Computed values

With MACE-MPA-0 (machine-learned potential), we obtain for Ge2HfNbO6 (P4/mmm) a ΔHf of -2.08 eV per atom.
Calculations on BaEu2Cu4Si16 (I4/mmm) with PBE+U yield a ΔHf of -0.06 eV per atom.
Calculations on TlPbI3 (Pm-3m) (at 4 GPa) with rVV10 (remark: doubtful) yield a me* of 0.61 m₀.
Calculations on ordered Al0.75In0.25N (P63mc) (biaxial ε∥ = +1%, (0001) plane) with DFT (PBEsol) yield a volume per atom of 11.7 Å^3/atom.
Calculations on a 2D slab of GeP (in-plane strain: +0.75%, biaxial) with WC yield an electron affinity of 4.01 eV.
Calculations on Pb2Pd (I4/mmm) with PBE+D3(BJ) yield a K0 of 62 GPa.
With DFT-LDA, we obtain for rutile GeO2 (P42/mnm) (-1% axial strain in the [001] direction) a minimum optical phonon frequency ω_min at the Γ point (imaginary modes negative) of 140.0 cm-1.
Calculations on ordered Al1.5Ga0.5O3 (Cm) (biaxial ε∥ = -4.5%, (010) plane) with HSE06@PBE yield a theoretical band-gap energy of 6.24 eV. When Al1.5Ga0.5O3 (alloy, R-3c) is measured, the band gap is 7.88 eV (film, XPS energy-loss onset).
Calculations on Rb3Y2P3 (R-3m) with revPBE yield a ΔHf of -0.57 eV per atom.
Calculations on InAl2As3 (P3m1) (with the lattice vectors of InAl2Sb3) with r2SCAN meta-GGA yield a K0 of 17 GPa.
With DFT (PBEsol), we obtain for LaScO3 (P63/mmc) (remark: without LO-TO splitting) a highest optical phonon frequency at Γ of 686 cm-1.
With PW91, we obtain for Ta2ZrCN2 (Cm) (on the lattice of Ta2NbCN2) an average DOS within approximately ±0.4 eV of the Fermi level of 0.402 states/eV per atom.